Calculated properties

crystal  space group  functional  remark  highest Γ-point phonon frequency [1/cm]  observed
galena (PbS)  Fm-3m  r2SCAN meta-GGA  without LO-TO splitting  42  highest zone-centre phonon 65.04 cm⁻¹ (300 K, zone-centre TO phonon)
CaBeAsH  P3m1  DFT (PBEsol)  without LO-TO splitting  1429  -
AuKTe  F-43m  optB88-vdW  without LO-TO splitting  152  -
RuCo3Ni2  P3m1  DFT (PBEsol)  without LO-TO splitting  307  -